HSEsol predicts that Br5CsGe2 (P1) has a formation energy per atom of -0.95 eV atom⁻¹.
DFT (r2SCAN) gives BiCsGe (P2_1/c) (spin polarization neglected) a formation energy per atom of -0.29 eV atom⁻¹.
hybrid DFT (HSE06) predicts that As3CuGe2Si4 (Imm2) has a formation energy per atom of -0.05 eV atom⁻¹.
DFT (r2SCAN) gives S15Ta13Zn14 (P-4m2) a formation energy per atom of -0.58 eV atom⁻¹.
DFT (r2SCAN) gives B2HoIr3 (P6/mmm) a formation energy per atom of -0.77 eV atom⁻¹.
DFT (r2SCAN) predicts that Cu6Ga6Zr (Immm) has a formation energy per atom of -0.27 eV atom⁻¹.
DFT (r2SCAN) predicts that CuLi2Se4V (P-42m) has a formation energy per atom of -0.94 eV atom⁻¹.
DFT (r2SCAN) predicts that Zr2Nb3In (P4/mmm) has a formation energy per atom of -0.12 eV atom⁻¹.
DFT (r2SCAN) predicts that Bi3KNi2Zr2 (P-3m1) has a formation energy per atom of -0.49 eV atom⁻¹.
rev-vdW-DF2 predicts that As9Cl26Sb (P1) has a formation energy per atom of -0.77 eV atom⁻¹.
HSE06+D3 predicts that CuHgITe (Pmma) has a formation energy per atom of -0.21 eV atom⁻¹.
In experiments on CaNb2O6 (Pbcn), the formation enthalpy is -2664 kJ/mol (powder, 298.15 K). DFT (r2SCAN) predicts that calcium metaniobate (C2/m) has a formation energy per atom of -3.11 eV atom⁻¹.
Experimentally, ScS (Fm-3m) has a formation enthalpy of -413 kJ/mol, or -2.14 eV/atom (powder, 298 K, mass-loss Knudsen effusion). DFT (r2SCAN) gives ScS (P63/mmc) a formation energy per atom of -2.10 eV atom⁻¹.
r2SCAN+rVV10 predicts that MgInAlS4 (I-4) has a formation energy per atom of -1.20 eV atom⁻¹.
DFT (r2SCAN) predicts that SbTe4Y5 (I4/mmm) has a formation energy per atom of -1.52 eV atom⁻¹.
DFT (r2SCAN) predicts that tungsten phosphide (P-6m2) has a formation energy per atom of -0.42 eV atom⁻¹.